Simulation summary

GdAuTe2 (space group P-421m) / r2SCAN+rVV10 / bulk elastic modulus 49 GPa
LaAgOSe (space group P4/nmm) / DFT-r2SCAN / largest eigenvalue of κ_lat (r2SCAN, phonon BTE, T = 300 K) 2.34 W/m·K
Ti3Ge2 (space group P4/mbm) / DFT-PBEsol / mass density 6.14 g/cm³ / energy relative to competing phases 44 meV/atom / D(EF) 0.85 per eV per atom
cubic Na3SbSe4 / HSEsol / formation energy -0.8 eV per atom
Mg3MnTe4 (space group P-4m2) / Boltzmann equation in r2SCAN (remark: without scattering by spins) / highest-to-lowest directional ratio of lattice thermal conductivity κl at 300 K obtained by solving the BTE with r2SCAN force constants 1.02 / smallest principal value of the lattice thermal conductivity tensor at 300 K from the Boltzmann transport equation with r²SCAN 12.02 W/m·K / lattice thermal conductivity (κxx + κyy + κzz)/3 at 300 K in r2SCAN 12.18 W/m·K
Ca6MoO8 (space group Fm-3m) / DFT-r2SCAN / bulk elastic modulus 112 GPa
MgGa2SiN4 (space group I-42m), temperature: 300 / DFT-PBEsol / κL along the c axis at 300 K from the phonon BTE with PBEsol 73.60 W/m·K
MnNi5 (space group Cmmm) / DFT-r2SCAN / mass density 8.80 g/cm³ / energy relative to competing phases 7 meV/atom / cohesive energy Ec 4.54 eV per atom / D(EF) 0.63 per eV per atom
Ni2Mo3O8 (space group P63mc) / Meep, on r2SCAN+U with the gap of HSE06 / 365 nm extinction ratio as a wire-grid polarizer 6.6 dB / WGP transmission T (λ = 365 nm) 86 %
Sr2IrCu (space group R3m) / optB86b-vdW / computed Eg 0.0 eV
Ba2Cu2ThTe5 (space group C2/m) / r2SCAN+rVV10 / bulk elastic modulus 40 GPa
AgHg2AlTe4 (space group I-42m) / DFT-HSE06 / computed Eg 0.9 eV
spinel AgIn5S8 / DFT-r2SCAN / largest eigenvalue of κ_lat (r2SCAN, phonon BTE, T = 300 K) 2.30 W/m·K
Mn5Cr4O12 (space group P-1) / r2SCAN+U (remark: the magnetic order is undecided) / magnetization M 0.2 μB/atom
SrMg2Ga2N4(40-1) slab (space group Cm) / DFT-r2SCAN / surface energy σ 1.2 J m⁻²
ZrGeTe3 (space group Pnma) / DFT-r2SCAN / bulk elastic modulus 15 GPa
ordered ScTe0.5S0.5 (space group R3m) / DFT-r2SCAN / magnetization M 0.0 μB/atom
CdIn4P4S (space group R3m), temperature: 300, grain: 20, mass of: Cd, mass: 24.0 / Boltzmann equation in r2SCAN+rVV10, with Cd's mass set to 24 / share of κ_lat due to interband phonon tunnelling at 300 K (r2SCAN, Boltzmann equation, mass substitution on one element) 0.41 % / relative weight of four-phonon processes in the scattering of heat-conducting phonons at 300 K after changing the mass of one atomic species (r2SCAN Boltzmann transport) 18.7 % / phonon mean free path at 50% cumulative lattice thermal conductivity at 300 K (BTE, r2SCAN, one element's mass changed) 258.9 nm / a-axis lattice thermal conductivity κ_lat at 300 K with mass substitution on one element (r2SCAN, phonon BTE) 27.33 W/m·K / b-axis lattice thermal conductivity at 300 K (BTE, r2SCAN) with the atomic mass of one element changed 27.33 W/m·K / κph ∥ c (300 K, phonon BTE, DFT-r2SCAN, modified mass for one element) 14.84 W/m·K
Hf3ZrN (space group Cm) / r2SCAN+rVV10 / formation energy -0.8 eV per atom
MgCu4In(311) slab (space group F-43m) / DFT-r2SCAN / surface energy σ 1.4 J m⁻²
Pr3CuN3 (space group P4/mmm) / r2SCAN+rVV10 / volume 17 Å³ per atom
Cd3In2S6 (space group R3) / a thermal average over PBEsol's bands (fitted to HSE06's, with spin-orbit coupling) / m*h,cond (HSE06 bands) 1.231 m₀
YAM (Y4Al2O9), (11-1) face / DFT-r2SCAN / surface energy σ 1.4 J m⁻²
Cu2Ga2SeS3 (space group C2), temperature: 900, bands: hse06, carriers: holes, doping: 19 / strained cells' stresses (r2SCAN) / P-wave modulus M as provided to AMSET 131 GPa
ordered Mg0.8Zn0.2Se (space group I-4), temperature: 300 / derived from AMSET without the carriers' screening of phonons (r2SCAN's bands fitted to HSE06's, with spin-orbit coupling), and from the phonons' Boltzmann equation (r2SCAN+rVV10) / peak n-type ZT at 600 K with the lattice thermal conductivity scaled from 300 K 0.0294
Cu2GeTeS2(11-2) slab (space group Cc) / r2SCAN+rVV10 / surface energy σ 0.5 J m⁻²
CdInSbTe (space group R3m) / Boltzmann equation in r2SCAN+rVV10 / off-diagonal fraction κOD/κL at 300 K (BTE, r2SCAN) 1.00 % / highest-to-lowest directional ratio of lattice thermal conductivity κl at 300 K obtained by solving the BTE with r2SCAN force constants 1.07 / smallest principal value of the lattice thermal conductivity tensor at 300 K from the Boltzmann transport equation with r²SCAN 5.07 W/m·K / average relative linewidth ⟨Γ/ω⟩ at 300 K from the r2SCAN phonon Boltzmann equation 1.90 % / κl,avg (300 K, phonon BTE, r2SCAN) 5.30 W/m·K
Sc3RuB7 (space group Cmcm) / DFT-r2SCAN / mass density 4.63 g/cm³ / energy relative to competing phases 23 meV/atom / cohesive energy Ec 6.44 eV per atom / D(EF) 0.28 per eV per atom
RaCo2(PO4)2 (space group P-3) / r2SCAN+U / magnetization M 0.0 μB/atom
Y3GaO6 (space group Cmc21) / DFT-HSE06 / computed smallest valence-to-conduction band separation at the same k-point 5.57 eV / computed band gap including spin-orbit coupling 5.45 eV [experiment: band gap = 5.49 eV (powder, UV-visible absorption)]
monoclinic ZnAs2 / DFT-HSE06 / computed smallest valence-to-conduction band separation at the same k-point 0.94 eV [experiment: band gap = 0.98 eV (300 K, exciton line in transmission plus binding energy)]
La2Ni4ZnSi3(112) slab (space group P-4m2), NSP calculation / DFT-r2SCAN / surface energy σ 1.3 J m⁻²